Calculated properties

Formula  Space group  System  Method  Formation energy from the elements [eV/atom]  measured
orthorhombic cobalt hydride (Co2H)  Pnnm  -  DFT (PBE)  0.0  -
monoclinic Cd(OH)F·2H2O  Cm  -  r²SCAN+D4  -1.3  -
CsTlWO4  P3m1  -  HSEsol  -1.9  -
AgPbI3  P21/m  -  r²SCAN+rVV10  -0.5  -
monoclinic lithium cobalt iron oxide (Li3CoFeO5)  C2  -  r²SCAN+U  -1.8  -
tetragonal actinium ruthenium arsenide (AcRu2As2)  I4/mmm  -  r²SCAN+rVV10  -0.8  -
cubic lithium copper zirconium selenide (LiCu3ZrSe4)  P-43m  -  DFT (PBE)  -0.7  -
Cr2O3(SO4)2  P-1  -  r²SCAN+U  -1.5  -
orthorhombic Ba5IrPb2 intermetallic  Fmmm  -  r2SCAN meta-GGA  -0.6  -
CsNbBr3  P63/mmc  -  r2SCAN meta-GGA  -1.4  -
tetragonal lanthanum gold indium antimonide (La2Au2InSb)  I-42d  -  DFT (PBE)  -0.9  -
tetragonal UBO4  I41/amd  -  r2SCAN meta-GGA  -3.0  -
monoclinic barium cerium niobium oxide (Ba2CeNbO6)  C2/m  -  r2SCAN meta-GGA  -3.3  -
orthorhombic BeGeN2  Pna21  -  r2SCAN meta-GGA  -0.8  -
rhombohedral manganese palladium fluoride (MnPdF6)  R-3  -  r²SCAN+U  -2.1  -
trigonal BaSn2 intermetallic  P-3m1  -  DFT-LDA  -0.7  -
hexagonal BaPd3Pb2 intermetallic  P6/mmm  -  r2SCAN meta-GGA  -0.5  -
Cu(OH)Cl  P21  -  r²SCAN+rVV10  -0.9  -
Cs3Au3SbP  R3m  -  HSE06 hybrid DFT  -0.5  -
monoclinic potassium lead chloride (K2PbCl6)  P21/c  -  HSEsol  -1.4  -
Gd2Ti2O7  Fd-3m  -  HSE06 hybrid DFT  -3.4  formation enthalpy -3823 kJ/mol (high-temperature oxide melt solution calorimetry)
monoclinic potassium copper chloride (KCu4Cl5)  P21  no spin  r2SCAN meta-GGA  -0.9  -
monoclinic vanadium oxide (VO2)  P21/c  -  r2SCAN meta-GGA  -2.6  formation enthalpy -344 kcal/mol for V2O4 (298 K)
orthorhombic KMn3AsTe2  Immm  -  r2SCAN meta-GGA  -0.7  -
orthorhombic Mn(NH3)2S  Imm2  -  r²SCAN+rVV10  -0.5  -
TlCuCoWO6  P-1  -  r²SCAN+U  -1.4  -
tetragonal yttrium copper zinc silicide (YCuZnSi2)  I-4m2  -  DFT (PBE)  -0.5  -
Li5Ca2Zr3N7  R3m  -  r2SCAN meta-GGA  -1.3  -
trigonal calcium europium silicide (CaEuSi4)  P-3m1  -  r2SCAN meta-GGA  -0.5  -
monoclinic tantalum sulfide (Ta2S3)  Pm  -  r²SCAN+rVV10  -1.2  -
orthorhombic titanium beryllium boride (TiBeB)  Cmcm  -  DFT (PBE)  -0.4  -
hexagonal palladium zinc silicide (Pd6ZnSi2)  P-62m  -  r2SCAN meta-GGA  -0.5  -